First-principles data

Within vdW-DF-cx, ordered W0.5Mo0.5S0.5Se1.5 [#156] (+0.8% strain applied along the [11-20] axis) is found to have a calculated Eg^dir of 1.290 eV.

Within PBEsol, YGa3O6 [R3] (-1% biaxial strain in the (0001) plane) is found to have a calculated Eg^dir of 2.915 eV.

Within PBE+D3(BJ), ScSb3STe5 [#160] is found to have a calculated Eg^dir of 0.205 eV.

Experimentally, Sb2S1.5Se1.5 (alloy, Pnma) has a band gap of 1.33 eV (nanostructure, optical absorption). ordered Sb2S1.5Se1.5 [#6] (+0.5% strain applied along the [010] axis) was studied in HSE06, where its calculated Eg^dir equals 1.524 eV.

Sr2TiN2Br2 [#139] (+1.6% strain applied along the [001] axis) was studied in LAK, where its calculated Eg^dir equals 0.732 eV.

ordered Hf0.5Zr0.5O2 [#65] (+1% biaxial strain parallel to (001)) was studied in GW (G₀W₀@PBE), where its calculated Eg^dir equals 5.068 eV.

Within HSE06, SnMgO2 [#74] (+2% biaxial strain parallel to (001)) is found to have a calculated Eg^dir of 2.705 eV.

Within PBEsol, Mg2BVO6 [#146] is found to have a calculated Eg^dir of 3.070 eV.

Experimentally, unstrained CsPbBr2Cl (alloy, Pnma) has a band gap of 2.59 eV. Within r2SCAN, CsPbBr2Cl [P4/mmm] (+0.8% biaxial strain in the (100) plane) is found to have a calculated Eg^dir of 2.125 eV.

SnSi7C8 [P3m1] was studied in PBEsol+D3(BJ), where its calculated Eg^dir equals 2.438 eV.

In experiments on unstrained GeBi4Te7 (P-3m1), the band gap is 0.21 eV (powder, temperature dependence of resistivity in the intrinsic region). GeBi4Te7 [#164] (-1.5% biaxial strain parallel to (0001)) was studied in HSE03, where its calculated Eg^dir equals 0.746 eV.

Within PBEsol, Al2GeSiO7 [#8] (-0.75% biaxial strain parallel to (001)) is found to have a calculated Eg^dir of 3.677 eV.